Simulation summary

When Cs4Mg7Ge6Sb10 [R3c] is calculated with r2SCAN+rVV10, the calculated E$_{g}$ is 0.5 eV.
When AgAlSe$_{4}$Zn$_{2}$ [I-42m] is calculated with DD-r2SCANH with spin-orbit coupling, the calculated E$_{g}$ is 2.5 eV.
When Ba$_{7}$Ir$_{6}$O$_{19}$ [C2/m] is calculated with DFT-HSE06, the calculated E$_{g}$ is 1.1 eV.
We ran r2SCAN+U on Sr3WO6 [P21/c] and found that its calculated E$_{g}$ is 3.7 eV.
We ran G0W0 with spin-orbit coupling on KI [Fm-3m] and found that its calculated E$_{g}$ is 6.3 eV. As measured, it has a band gap of 6.2 eV (rocksalt).
When BNbO$_{4}$ [I4$_{1}$/a] is calculated with DFT-r2SCAN, the calculated E$_{g}$ is 2.9 eV.
We ran DFT-r2SCAN on AsBi$_{4}$Si$_{23}$W$_{12}$ [P4/nmm] and found that its calculated E$_{g}$ is 0.0 eV.
When AgSScSe [R3m] is calculated with DFT-HSE06, the calculated E$_{g}$ is 2.1 eV.